DFT results

We ran optB88-vdW on the ZnMoN2(11-20) surface [P6_3mc, No. 186] (slab thickness = 7.2 Å) (remark: doubtful: the gap is so narrow that the bands may be crossed or inverted) and found that its theoretical band gap is 0.03 eV.

We ran r2SCAN+SOC on the ZrAgAl(100) surface [Cmcm, No. 63] (slab thickness = 9.3 Å) and found that its work function is 3.59 eV.

When CrPt6Sb [P4/mmm, No. 123] is calculated with DFT-HSE06, the density of states within about 0.4 eV of the Fermi level is 0.384 states/eV per atom, the spin polarisation near the Fermi level is -2.48 % and the largest spin moment on one atom is 3.495 μB.

We ran DFT-PBEsol on Li4Zn2SiGeS8 [C2, No. 5] and found that its density is 2.765 g/cm³, its mean distance to the nearest neighbour is 2.254 Å, its lattice constant a is 7.845 Å, its lattice constant b is 10.06 Å, its lattice constant c is 7.845 Å and its β of the conventional cell is 90.01 °.

We ran DFT-HSE06 on RbLiTeCl6 [P312, No. 149] and found that its theoretical widest gap near the Fermi level is 3.910 eV and its theoretical gap between filled and empty levels is 3.910 eV.

We ran PET-MAD-S 1.6 (machine-learned potential) on MgLaY [I4mm, No. 107] (remark: without LO-TO splitting) and found that its highest zone-center phonon is 203 cm-1.

When F_O in Ca6Ge2O [P2_1/c, No. 14] (1 of 4 replaced) is calculated with DFT (LDA) (remark: doubtful: it includes the strain energy of another functional's geometry), the substitution energy is 1.08 eV.

When Zr_Cu^{0} in ZrCu4Zn [F-43m, No. 216] (24-atom supercell, referenced to the pure elements) is calculated with DFT-r2SCAN, the formation energy is 2.32 eV.

When a 2D slab of TaMo4S10 [Cm, No. 8] (number of layers: 1) is calculated with HSE06+D3(BJ), the density of states within about 0.2 eV of the Fermi level is 0.138 states/eV per atom.

We ran DFT-HSE06 on MgBe3Po4 [P-43m, No. 215] and found that its volume is 27.7 Å³/atom.

When YbCuBi [P6_3mc, No. 186] is calculated with DFT-r2SCAN, the lattice constant a is 4.608 Å, the lattice constant c is 7.543 Å, the density is 10.67 g/cm³, the mean distance to the nearest neighbour is 2.824 Å and the shortest distance between two atoms is 2.749 Å. In experiments on it, a = 4.582, c = 7.811 Å (single crystal, 193 K, single-crystal X-ray diffraction).

We ran DFT-PBEsol on Fe2Pd5 [C2/c, No. 15] and found that its shortest distance between two atoms is 2.603 Å.

We ran DFT-PBEsol on InAl3P2Sb2 [C2, No. 5] and found that its longitudinal speed of sound in a polycrystal is 5.172 km/s, its transverse speed of sound in a polycrystal is 2.856 km/s and its elastic Debye temperature is 321.6 K.

We ran HSE12s on TaNbAu4 [Cmmm] and found that its density of states within about 0.4 eV of the Fermi level is 0.221 states/eV per atom and its energy of mixing from NbAu2 and TaAu2 in the P6/mmm structure is -7.566 meV/atom.

When the (001) facet of elemental silicon (Si) [P2_1/m, No. 11] (15.7 Å film with H-terminated surfaces) is calculated with WC, the ionization potential is 4.22 eV.

When Heusler MnRu2Sn is calculated with r2SCAN+rVV10 (remark: not the ground state), the magnetic moment is 0.80 μB/atom.

When Ti4Cu5Ag [Cmmm, No. 65] is calculated with r2SCAN+D3(BJ)-ATM (remark: doubtful: it includes the strain energy of another functional's geometry), the formation energy is -0.03 eV/atom.

We ran DD-RSH-CAM on BaAu2SnSe4 [I222, No. 23] and found that its theoretical band gap is 1.93 eV.

When the BaAlSiF(101) surface [P4/nmm, No. 129] (slab thickness = 11.5 Å) is calculated with SCAN+rVV10, the ionization potential is 3.88 eV.

We ran r2SCAN+rVV10 on Ge_Se in trigonal elemental selenium (with 11.1% germanium) and found that its theoretical widest gap near the Fermi level is 0.261 eV and its theoretical gap between filled and empty levels is 0.000 eV. In experiments on undoped Se (hexagonal, P3121), the band gap is 1.77 eV.

When Sr2CdPAs [Cmc2_1, No. 36] is calculated with DFT-PBEsol (remark: without LO-TO splitting), the highest zone-center phonon is 259 cm-1.

When WMnFe4 [F-43m] is calculated with DFT-PBEsol, the density of states within about 0.4 eV of the Fermi level is 1.125 states/eV per atom, the spin polarisation near the Fermi level is -22.25 % and the largest spin moment on one atom is 2.967 μB.

We ran mBEEF on the Sc2Au3In(10-10) surface [P-3m1, No. 164] (slab thickness = 8.2 Å) and found that its work function is 4.06 eV.

When ScNbO4 [C2/m] is calculated with DFT-PBEsol (remark: doubtful), the hole mass (harmonic mean over directions) is 5.755 m_e.